DFT results

formula  space group  theory  remark  result  expt.
tellurium dioxide (TeO2)  P4_12_12  r2SCAN+rVV10  -  average volume per atom 16.7 Å^3/atom  TeO2 (P212121): volume = 15.23 Å³/atom (diffraction)
tetrapalladium sulfide (Pd4S)  I4/mmm  r²SCAN  -  magnetic moment per atom 0.00 Bohr magnetons per atom  -
Sc2TiO5  P2_1/c  r²SCAN  -  shear elastic modulus 71 GPa; elastic modulus 187 GPa  -
RuTaO5  P2_1/c  r²SCAN  -  shear elastic modulus 86 GPa; elastic modulus 217 GPa  -
Rb2MgS2  Ibam  r2SCAN+rVV10  -  weighted surface energy of the Wulff shape 0.40 J/m2; fractional area of the dominant set of symmetry-equivalent faces on the Wulff polyhedron 27 %; flatness of the minimum-surface-energy crystal shape 1.2; crystal elongation from the Wulff construction 1.61; Wadell sphericity of the Wulff polyhedron 0.90; energy of formation of a 5 nm nanocrystal -1.422 eV per atom  -
BaAc9ON8H  P4/m  r²SCAN  -  magnetic moment per atom 0.00 Bohr magnetons per atom  -
Sn2(CN2)3(10-14) slab  R-3c  r²SCAN  -  γ_surf 0.16 J/m2  -
LiTiW6Si14N28  R3  r2SCAN+rVV10  -  computed band-gap energy 0.00 eV  -
SrCaAgIO6(011) slab  P2_1  r²SCAN  may be polar  γ_surf 0.78 J/m2  -
In3RhO6  Ia-3  HSE06  -  computed direct band gap 2.49 eV  -
ScInO3  R3c  r²SCAN  -  compression modulus 182 GPa  -
Na3CuF6  R-3  r2SCAN+U  the magnetic order is undecided  maximum magnetic moment on an individual atom 1.24 μB; saturation magnetisation μ_0M_s 0.10 T; energy advantage of parallel spin alignment over the best alternative arrangement 0.0 meV per magnetic atom  -